compound, symmetry, case, theory, remark, theoretical band gap [eV], experiment
ordered Cd0.5Hg0.5S, R3m, -, hybrid DFT (HSE06), -, 1.16, -
MgZn2O3, P3m1, under biaxial strain of -0.75% in the (0001) plane, HSE06@PBE, -, 2.96, "MgZn2O3 (alloy, P63mc): band gap = 3.99 eV (film, optical transmission)"
W2Ni3Si, P63/mmc, -, DFT (PBEsol), -, 0.00, -
RuCo, Pm, under biaxial strain of +1.5% in the (001) plane, DFT (PBEsol), -, 0.00, -
Pb2ScTaS6, C2/m, -, PBE0, -, 2.03, -
Cd2Sn2Se3S, I4/mmm, at 1 GPa, hybrid DFT (HSE06), -, 0.00, -
ordered InTe0.5S0.5, Fmmm, under biaxial strain of -0.5% in the (001) plane, DFT (PBEsol), -, 0.00, -
Sr2ScNbO6, I4/m, +1.5% uniaxial strain along [100], r2SCANh, -, 4.27, -
ordered W0.75Mo0.25O3, Pmmm, -, rSCAN, -, 0.63, -
SrSiSb2, P3m1, -, DFT (PBE), -, 0.00, -
TiW2NbSi4, Pmm2, -, WC, -, 0.00, -
ordered AlTe0.25Se0.5S0.25, P3m1, -, PBE+D3(BJ), -, 0.58, -
ordered SnS0.5Te0.5, P4/mmm, fixed Ge2STe cell, DFT (PBE), -, 0.00, -
PtTe, Fm-3m, -, optB86b-vdW, -, 0.00, "PtTe (R-3m): band gap = 0 eV (a metal, no gap)"
KBiRu2O6, Imm2, uniaxially strained by -3% along [001], DFT (PBEsol), -, 0.00, -
In3P2As, P3m1, under biaxial strain of -1.5% in the (0001) plane, GW (G0W0 from PBE), -, 0.63, -
Fe3PdN, Pm-3m, under biaxial strain of +3% in the (001) plane, DFT (PBEsol), -, 0.00, -
SnSi2O6, C222, -, DFT (PBE), -, 3.39, -
NbZrCN, P4/mmm, uniaxially strained by -1.5% along [100], DFT-LDA, -, 0.00, -
NaNbO3, R3m, -, GW (G0W0 from LDA), -, 4.06, NaNbO3 (Pbcm): band gap = 3.4 eV (approximate typical value)
AlBNSb, P-6m2, on the lattice of AlBNAs, r2SCAN+D3(BJ), -, 0.00, -
LiBSe2, Cm, -, DFT (PBE), doubtful: it relaxed to a cell whose proportions differ from the given one's by over 8%, 0.28, -
ordered Mg0.5Zn0.5O, C2, -, HSE06@PBE, -, 3.69, "Mg0.5Zn0.5O (alloy): band gap = 4.5 eV (film, metastable solid solution)"
M-YTaO4, C2/c, -, HSE06@PBE, -, 5.90, band gap = 5.0 eV (transmittance)